BiCrF6 (R-3) was studied in DFT (r2SCAN) (remark: doubtful: it relaxed to a cell whose proportions differ from the given one's by over 8%), where its magnetization M equals 0.38 Bohr magnetons per atom. trigonal AcMnTeO6 (P-31c, No. 163) was studied in HSE03, where its magnetization M equals 0.44 Bohr magnetons per atom. Within DFT (PBEsol), U2TlSe6 (Immm) (remark: doubtful: the k-mesh, or the interpolation on it, may be too coarse) is found to have a magnetization M of 0.39 Bohr magnetons per atom. Within DFT (PBEsol), tetragonal CoMgGe (P4/nmm, No. 129) (on the lattice of CoGaGe) is found to have a magnetization M of 0.09 Bohr magnetons per atom. Within DFT-LDA, tetragonal Fe3TlCd2 (P4/mmm, No. 123) is found to have a magnetization M of 1.21 Bohr magnetons per atom. Within vdW-DF, monoclinic H4CoO2F2 (C2/m, No. 12) is found to have a magnetization M of 0.33 Bohr magnetons per atom. monoclinic FeCoPdNi (P2/m, No. 10) (-0.5% biaxial strain in the (001) plane) was studied in DFT (PBEsol), where its magnetization M equals 1.37 Bohr magnetons per atom. Measurements on unstrained Fe0.25Co0.25Ni0.25Pd0.25 (alloy, Fm-3m) find a saturation moment per atom of 1.458 μB (50 K, isothermal magnetization curve). monoclinic FePt2Ni (P2/m, No. 10) was studied in SCAN+rVV10, where its magnetization M equals 1.16 Bohr magnetons per atom. Within mBEEF, Ba2CoB2O6 (R-3m) (+3.6% biaxial strain in the (0001) plane, other dimensions held) is found to have a magnetization M of 0.27 Bohr magnetons per atom. Within hybrid DFT (HSE06), monoclinic CoPdNi4 (C2/m, No. 12) (remark: doubtful: the cells may be in different spin or electronic states, so their differences needn't come from the stated change) is found to have a magnetization M of 0.92 Bohr magnetons per atom. HfMnO4 (P21/c) was studied in LMBJ, where its magnetization M equals 0.00 Bohr magnetons per atom. orthorhombic VFeIrNi (Pmmm, No. 47) (+1% biaxial strain in the (001) plane) was studied in DFT (r2SCAN) (remark: doubtful), where its magnetization M equals 0.44 Bohr magnetons per atom. Fe4CoGe2 (R-3m) was studied in BEEF-vdW, where its magnetization M equals 1.25 Bohr magnetons per atom. monoclinic Mn3AlTe6 (Pm, No. 6) was studied in hybrid DFT (HSE06), where its magnetization M equals 1.20 Bohr magnetons per atom. NiGaF5 (Immm) was studied in hybrid DFT (HSE06), where its magnetization M equals 0.29 Bohr magnetons per atom. Within DFT (PBEsol), orthorhombic uranium diarsenide (Pnma, No. 62) (+3.6% biaxial strain in the (100) plane) is found to have a magnetization M of 0.67 Bohr magnetons per atom.